Calculated properties

Within PBE, an ultrathin sheet of Bi$_5$SbS$_9$ is found to have an electron effective mass of 0.16 m_e.

Within PBEsol, CuBi [P63/mmc] (+1.2% uniaxial strain along [1-100]) is found to have a volume of 20.9 Å³/atom.

Within r2SCAN, YFe$_3$ intermetallic [R$\bar{3}$m, no. 166] is found to have a density of states within about 0.4 eV of the Fermi level of 0.757 states/eV per atom, a spin polarisation near the Fermi level of -59.27 % and a largest spin moment on one atom of 2.634 μB. In experiments on it, the ordered moment is 1.77 μB (polycrystal, for Fe, 2 K, mean over Fe sites).

Within r2SCAN, HfTi$_5$C$_3$N$_3$ [Cm, no. 8] is found to have a formation energy of -1.54 eV/atom.

AgAu2Pt [F-43m] was studied in PBE, where its density of states within about 0.2 eV of the Fermi level equals 0.320 states/eV per atom and its mean Fermi velocity equals 9.203 10⁵ m/s.

Within PBEsol, TiO$_2$ (anatase) (+1.2% (001) biaxial strain) is found to have an electron effective mass of 0.56 m_e. As measured, unstrained TiO2 (anatase, I41/amd) has an electron mass of 1 m_e (smallest effective mass, slightly oxygen-deficient).

Within rev-vdW-DF2, Al$_2$B$_4$N$_5$P [Cm, no. 8] is found to have a computed band gap of 1.00 eV.

Ti$_4$AlC$_2$As [P$\bar{6}$m2, no. 187] (uniaxial strain ε = +1% along [1$\bar{1}$00]) was studied in MACE-MPA-0 (machine-learned potential), where its energy relative to the unstrained cell equals 0.896 meV/atom and its uniaxial stress, positive in tension equals 2.132 GPa.